| compound | symmetry | method | volume [Å³/atom] | experiment |
|---|---|---|---|---|
| Ga2Al4N5As | Cm | DFT-PBEsol | 12.3 | - |
| NiAs-type TiSe | - | PET-MAD-S 1.6 (machine-learned potential) | 17.3 | volume = 17.06 Å³/atom (diffraction) |